Q: What does SG4 give for W$_3$Si$_5$Ge (No. 5)?
A: The energy relative to the composition-weighted average of WSi$_2$ and WGe$_2$ in their P6222 forms is 15.23 meV atom⁻¹.

Task: estimate the optB86b-vdW result for Ba4Au2CuAgAs4 (Imm2) (remark: doubtful: it includes the strain energy of another functional's geometry).
Answer: energy relative to the composition-weighted average of Ba$_2$AuCuAs$_2$ and Ba$_2$AuAgAs$_2$ in their P$\bar{6}$m2 forms -2.337 meV atom⁻¹

Q: What does WC give for LuTeH (No. 187)?
A: The hole effective mass m$_h$* harmonically averaged over directions is 0.154 m0.

Measurements on ZnAs2 (P21/c) find a formation enthalpy of -0.2543 eV/atom (emf of a molten-salt cell).
Q: What does PET-MAD-S 1.6 (machine-learned potential) give for ZnAs2 (Pna21)?
A: The formation enthalpy is -0.21 eV atom⁻¹.

Task: estimate the MACE-MPA-0 (machine-learned potential) result for ZnIr$_2$Sn$_2$ (No. 164).
Answer: G$_{VRH}$ 43.63 GPa, Hill-averaged Young's modulus 118.0 GPa, elastic modulus C$_{11}$ 170.3 GPa, elastic modulus C$_{12}$ 102.6 GPa, elastic modulus C$_{13}$ 103.5 GPa and elastic modulus C$_{33}$ 257.5 GPa

Q: What does PBEsol give for Sr$_2$YAlAg$_2$Se$_6$ (No. 8)?
A: The polycrystalline transverse sound velocity is 2.169 km s⁻¹ and the θ$_D$ from the mean sound velocity is 250.8 K.

Q: What does PBEsol give for GeBiF$_5$ (No. 15) (remark: without LO-TO splitting)?
A: The highest phonon wavenumber at q = 0 (without LO–TO splitting) is 493 1/cm.

Q: What does PBEsol give for Sn$_2$CGe (No. 156)?
A: The theoretical E$_g$ is 0.00 eV.

Task: estimate the PBEsol result for La$_2$YRu$_3$Si$_6$ (No. 12).
Answer: polycrystalline transverse sound velocity 2.539 km s⁻¹ and θ$_D$ from the mean sound velocity 322.6 K

Q: What does PET-MAD-S 1.6 (machine-learned potential) give for LaAuZn2Sn (I4mm)?
A: The elastic modulus C$_{44}$ is 30.85 GPa, the ν (Hill average) is 0.360, the polycrystalline longitudinal sound velocity is 3.587 km s⁻¹, the polycrystalline transverse sound velocity is 1.679 km s⁻¹ and the θ$_D$ from the mean sound velocity is 201.3 K.

Q: What does r²SCAN+D3(BJ)-ATM give for Na$_3$H$_2$F (No. 139)?
A: The mean atomic volume is 12.8 Å3/atom.

Q: What does r2SCAN give for Mg$_4$HgSTe$_4$ (No. 160)?
A: The mean atomic volume is 31.8 Å3/atom.

Q: What does PBEsol give for Cd3ZnS3Te (P3m1) (-3% biaxial strain in the (0001) plane)?
A: The mean atomic volume is 24.5 Å3/atom.

Q: What does PBEsol+D3(BJ) give for SnC (No. 44)?
A: The near-Fermi-level density of states (DOS, window half-width ≈ 0.2 eV) is 0.229 states/eV per atom.

Task: estimate the optB88-vdW result for RbLi2PBr6 (R-3).
Answer: mean atomic volume 30.0 Å3/atom

Q: What does r2SCAN give for Cd$_2$SeTe (No. 59)?
A: The near-Fermi-level density of states (DOS, window half-width ≈ 0.2 eV) is 0.053 states/eV per atom.

Q: What does PBEsol give for Sr$_2$AuGe (No. 38) (fixed Sr$_2$IrGe cell)?
A: The near-Fermi-level density of states (DOS, window half-width ≈ 0.2 eV) is 0.657 states/eV per atom, the mean magnitude of the group velocity on the Fermi surface is 3.609 10⁵ m/s, the orientationally averaged unscreened plasma frequency is 3.311 eV and the ρ × λ (directional average) is 21.35 10⁻¹⁶ Ω m².

Task: estimate the r²SCAN+rVV10 result for La2Fe2AlSiC (Cm).
Answer: formation enthalpy -0.36 eV atom⁻¹

Q: What does HSE06 give for PdIr$_2$Si$_2$ (No. 164)?
A: The mean atomic volume is 14.3 Å3/atom.

Task: estimate the r2SCAN result for NbW2RuN4 (P3m1).
Answer: formation enthalpy -0.36 eV atom⁻¹

Task: estimate the r2SCAN result for Li$_3$HfZr$_2$Se$_6$ (No. 162).
Answer: volumetric mass density 5.887 g/cm^3, mean NN distance 2.713 angstrom, unit-cell parameter a 6.474 angstrom, c-axis length 6.649 angstrom, Zr–neighbour distance averaged over the 6 closest atoms 2.731 angstrom and Hf–neighbour distance averaged over the 6 closest atoms 2.702 angstrom

Q: What does PET-OMAD-S (machine-learned potential) give for Zn$_6$S$_3$SeTe$_2$ (No. 156)?
A: The mean atomic volume is 22.5 Å3/atom.

Experiment gives InN (zincblende, F-43m) at ambient pressure a band gap of 0.61 eV (direct).
Task: estimate the LAK result for cubic InN (at 2.5 GPa) (remark: doubtful: the gap is so narrow that the bands may be crossed or inverted).
Answer: theoretical smallest valence-to-conduction band gap at the same k-point 0.123 eV

In the lab, unstrained GaAs (cubic, F-43m) shows a band gap of 1.4 eV (298 K).
Task: estimate the MGGAC result for zinc-blende GaAs (F-43m) (-1% biaxial strain in the (110) plane).
Answer: theoretical E$_g$ 1.98 eV

Q: What does PET-OMat-S (machine-learned potential) give for SrCdSi (No. 194)?
A: The lowest ω$_{opt}$(Γ) (< 0 if imaginary) is 26.70 1/cm.

Q: What does CHGNet 0.3.0 (machine-learned potential) give for Y$_2$In$_2$GaN$_5$ (No. 166)?
A: The lowest ω$_{opt}$(Γ) (< 0 if imaginary) is -200.5 1/cm.

Task: estimate the r²SCAN+D4 result for Cs$_2$Li$_3$H$_5$ (No. 12).
Answer: mean electronic dielectric constant ε$_∞$ 3.191 and polarization-averaged long-wavelength refractive index 1.786

Task: estimate the r²SCAN+D3(BJ) result for SbNS$_2$F$_6$ (No. 12).
Answer: lowest ω$_{opt}$(Γ) (< 0 if imaginary) 56.49 1/cm

Task: estimate the HSE06 result for Hf$_5$S (No. 12).
Answer: near-Fermi-level density of states (DOS, window half-width ≈ 0.2 eV) 0.663 states/eV per atom

Q: What does optPBE-vdW give for AlGeO$_3$ (No. 162)?
A: The hole effective mass m$_h$* harmonically averaged over directions is 0.670 m0, the G$_{VRH}$ is 67.37 GPa, the Hill-averaged Young's modulus is 172.4 GPa, the elastic modulus C$_{11}$ is 301.2 GPa and the elastic modulus C$_{12}$ is 80.75 GPa.

Q: What does PET-OMat-S (machine-learned potential) give for Ba$_2$MgSeO$_6$ (No. 225) (remark: without LO-TO splitting)?
A: The highest phonon wavenumber at q = 0 (without LO–TO splitting) is 629 1/cm.

Q: What does LDA give for RbTaN$_2$ (No. 166)?
A: The m$_e$* is 0.43 m0.